Calculated properties

Crystal	Space group	System	observed	Functional	Remark	Result
1T-Sc₂CCl₂	No. 164	freestanding sheet, 2L	-	HSEsol	-	calculated band gap 1.63 eV
Be₅Hf	No. 191	-	-	DFT (PBE)	-	elastic constant C33 284.4 GPa; elastic constant C44 163.2 GPa; Poisson's ratio (Hill average) 0.144; longitudinal speed of sound in a polycrystal 6.942 km/s; transverse speed of sound in a polycrystal 4.475 km/s; elastic Debye temperature 675.3 K
ZrSn₄S₈Se₂	No. 156	Bi_Sn (site 4 of 4), with 25% bismuth	-	PBE+D3(BJ)	doubtful	lattice constant c 29.16 Å
delafossite silver aluminium oxide(112̄0) surface	No. 166	film thickness 4.3 Å	-	DFT (PBEsol)	-	mean distance to the nearest neighbour 1.867 Å; distance between the film's outermost nuclei 2.971 Å; shortest distance between two atoms 1.760 Å
tantalum(IV) selenide	-	V_Ta⁰ in a sheet, 36-atom simulation cell, Ta-rich chemical potentials	-	DFT (PBE)	-	defect formation energy 4.42 eV
Nb₃Mn₈Al	No. 156	-	-	DFT (PBE)	-	density of states within about 0.4 eV of the Fermi level 1.254 states/eV per atom; spin polarisation near the Fermi level 1.48 %; largest spin moment on one atom 0.996 μB
ordered AlP₀.₅As₀.₅(100) surface	No. 115	film thickness 9.9 Å	-	HSE06 hybrid DFT	-	ionization energy 5.94 eV
alpha′-Ag₃In	No. 221	Ag_In⁰, 32 atoms/cell	-	DFT (PBE)	-	mean outward shift of the defect site's first shell of neighbours -0.022 Å; largest shift of a host atom 0.022 Å
GeSc₂Se₂Te₂(010) surface	No. 44	film thickness 8.5 Å	-	DFT (PBE)	doubtful: it includes the strain energy of another functional's geometry	surface energy 0.28 J/m2
HfSiC₂	No. 160	-	-	DFT-LDA	-	calculated band gap 1.16 eV
hcp Co	P63/mmc	(0001) surface, 15.9 Å film	-	DFT (PBEsol)	-	mean distance to the nearest neighbour 2.411 Å; distance between the film's outermost nuclei 13.84 Å; shortest distance between two atoms 2.396 Å
Ge₃CSi₁₆	No. 1	-	-	DFT (PBE)	-	mean electron mass 0.29 m_e
orthorhombic Ag₃Sn	-	Zn_Ag (site 1 of 2), with 16.7% zinc	-	DFT (PBE)	-	density of states within about 0.4 eV of the Fermi level 0.261 states/eV per atom
HfSi₂C₃(110) surface	No. 36	film thickness 5.0 Å	-	r2SCAN meta-GGA	-	calculated smallest direct gap 1.441 eV
elemental silicon-I	-	-	band gap 1.17 eV (diamond cubic, 0 K, literature experimental gap versus temperature)	HSE06 hybrid DFT	-	calculated band gap 1.29 eV
beta-trisilicon tetranitride	-	C_N (site 1 of 2), 1 out of 16	-	DFT (PBE)	-	largest spin moment on one atom 0.230 μB
zinc-blende ZnSe	F-43m	(110) surface, 10.0 Å film	surface energy 0.6 J/m² ((110) face, fracture energy, fracture experiments)	PET-OMAD-S (machine-learned potential)	-	surface energy 0.40 J/m2
Ti₃Co₃SiGe₂	No. 174	-	-	DFT (PBE)	-	net moment 0.06 μB/atom
WMoSSe3	P3m1	neutral S vacancy, 24-atom cell, from the pure elements	-	DFT-LDA	doubtful: it includes the strain energy of another functional's geometry	defect formation energy 3.82 eV
vanadium metal	No. 229	-	a = 3.028 Å (contains 0.038 wt% O and 0.021 wt% N, X-ray diffraction), density 6.1 g/cm³ (bcc)	DFT (PBEsol)	-	lattice constant a 2.960 Å; density 6.525 g/cm³; mean distance to the nearest neighbour 2.563 Å; mean distance from V to its 8 nearest neighbours 2.563 Å
Ag₆InSn	No. 123	-	-	DFT (PBEsol)	-	lattice constant a 4.160 Å; lattice constant c 8.300 Å
PbSnSSe(112̄0) surface	No. 160	film thickness 4.2 Å	-	HSEsol	-	calculated smallest direct gap 2.022 eV
ordered Ga₀.₅Al₀.₅As(112̄0) surface	No. 160	film thickness 10.0 Å	-	BLYP	-	calculated smallest direct gap 1.363 eV
Li₃SbTe₄	No. 215	As_Te, 1 out of 16	-	DFT (PBE)	-	lattice constant a 6.791 Å; mean distance from the doped site to its 4 nearest neighbours 2.747 Å; change in volume per atom -1.686 %